First-principles data

optB88-vdW run on BaPbRuGe2 in I4mm finished: volume = 24.9 Å³ per atom
PBEsol run on VCo5Ga6 in Immm, +2% biaxial strain in the (010) plane finished: volume = 12.1 Å³ per atom
PBEsol run on CeRhIn in P-62m, +0.75% biaxial strain in the (0001) plane finished: volume = 21.2 Å³ per atom
HSE06 run on LaMnSi2 in Cmcm (remark: doubtful) finished: volume = 20.1 Å³ per atom [measured: volume 18.86 Å³/atom (293 K, diffraction)]
HSE06 run on RhPt5Cu4 in P4/mmm finished: volume = 13.8 Å³ per atom
AM05 run on Ta4MoRuC2N4 in Cm finished: volume = 11.2 Å³ per atom
PBEsol run on CdZn4Se3Te2 in Cm, -0.8% biaxial strain in the (001) plane finished: volume = 25.3 Å³ per atom
HSE03 run on Ti2Co in I4/mmm, ε_[110] = +1.2%, uniaxial finished: volume = 14.9 Å³ per atom [measured: unstrained Ti2Co (Fd-3m): volume 12.70 Å³/atom (diffraction)]
PBEsol run on In2Ga2PSb3 in R-3m finished: volume = 23.5 Å³ per atom
PET-OMAD-S+D3(BJ) (machine-learned potential) run on C5H5Cl3Hf in P21/m, at 1.5 GPa (remark: doubtful: it relaxed to a cell whose proportions differ from the given one's by over 8%) finished: volume = 12.5 Å³ per atom
r2SCAN run on stannite Cu2ZnSiTe4 in I-42m, +1.6% (001) biaxial strain finished: volume = 26.9 Å³ per atom
r2SCAN run on hexagonal Ni3N, +2% (10-10) biaxial strain finished: volume = 9.8 Å³ per atom